Simulation summary

orthorhombic TaW$_2$CN$_2$ [Amm2] / PBE (remark: doubtful: it includes the strain energy of another functional's geometry) / formation energy -0.40 eV/atom
Cu3Au-type PdAu$_3$ / LDA / formation energy -0.07 eV/atom; vs experimental value: PdAu3 (alloy, Fm-3m): formation enthalpy = -0.082 eV/atom (298 K, direct reaction calorimetry)
NaLiBi2Se4 [P4mm] / PBEsol / formation energy -0.65 eV/atom
monoclinic ZnHfSi$_2$O$_7$ [C2] / PBE / formation energy -2.68 eV/atom
monoclinic ScAgBr$_4$ [P2/m] / r2SCAN+rVV10 / formation energy -1.62 eV/atom
tetragonal HfZr$_3$S$_8$ [P$\bar{4}$m2] / PBE / formation energy -1.32 eV/atom
trigonal Mg$_6$S$_5$Se [P3m1] / LDA (remark: doubtful: it includes the strain energy of another functional's geometry) / formation energy -1.39 eV/atom
monoclinic CsLuC$_2$O$_6$ [C2/c] / PBE+D3(BJ) / formation energy -2.15 eV/atom
TaSbSe5 [Cmcm] / PBE / formation energy -0.04 eV/atom
orthorhombic ScTaB$_4$ [Pmmm] / MACE-MPA-0 (machine-learned potential) / formation energy -0.87 eV/atom
triclinic Al2GaInN4 [No. 1] / LDA (remark: doubtful: it includes the strain energy of another functional's geometry) / formation energy -1.09 eV/atom
Ba2CdO3 [C2/c] / PBEsol / formation energy -2.14 eV/atom
orthorhombic Al$_3$As$_2$Sb [Imm2] / rev-vdW-DF2 / formation energy -0.40 eV/atom
trigonal CdGe$_2$Br$_6$ [P$\bar{3}$m1] / MACE-MPA-0 (machine-learned potential) (remark: doubtful: it includes the strain energy of another functional's geometry) / formation energy -0.82 eV/atom
rhombohedral YSc$_2$GaN$_4$ [R3m] / PBE / formation energy -1.30 eV/atom
rhombohedral CaZn$_5$O$_6$ [R3] / r2SCAN (remark: doubtful: it includes the strain energy of another functional's geometry) / formation energy -1.88 eV/atom
AgLi3Se2 [R-3m] / PET-MAD-S 1.6 (machine-learned potential) / formation energy -0.88 eV/atom
tetragonal KBiPb$_2$O$_6$ [I$\bar{4}$2m] / r2SCAN / formation energy -1.11 eV/atom
orthorhombic AlB$_3$N$_3$As [Pmm2] / PBE+D3(BJ) / formation energy -0.20 eV/atom
hexagonal TlGaSSe [P$\bar{6}$m2] / PBE+D3(BJ) / formation energy -0.35 eV/atom
GeTiCSn [Pmm2] / PBEsol / formation energy 0.37 eV/atom
monoclinic Ca2HfO6Ru [C2/m] / PBEsol / formation energy -2.69 eV/atom
monoclinic Pt$_3$Ir$_5$Si$_8$ [Cm] / r2SCAN (remark: doubtful: it includes the strain energy of another functional's geometry) / formation energy -0.77 eV/atom
SmCa [P4/mmm] / PET-OMat-S (machine-learned potential) / formation energy 0.14 eV/atom
gamma-Cu$_3$Sn [Fm$\bar{3}$m] / LDA / formation energy 0.05 eV/atom; vs experimental value: Cu3Sn (phase not stated): formation enthalpy = -8 kcal/mol (298 K)
Mg3Ag2P2S [P4/mmm] / r2SCAN / formation energy -0.56 eV/atom
cubic Ba$_2$ZnSO$_6$ [Fm$\bar{3}$m] / PBE / formation energy -1.68 eV/atom
WGeO4 [Pnna] / r2SCAN+rVV10 / formation energy -1.96 eV/atom
trigonal InGa$_2$Sb$_3$ [P3m1] / rev-vdW-DF2 (remark: doubtful: it includes the strain energy of another functional's geometry) / formation energy -0.07 eV/atom
orthorhombic SnSrHf$_2$O$_6$ [Amm2] / r2SCAN / formation energy -3.13 eV/atom
Nb$_2$SSe$_3$, sheet / PET-OMAD-S (machine-learned potential) / formation energy -0.93 eV/atom
rhombohedral KLiNb$_2$O$_6$ [R3] / MACE-MPA-0 (machine-learned potential) / formation energy -2.58 eV/atom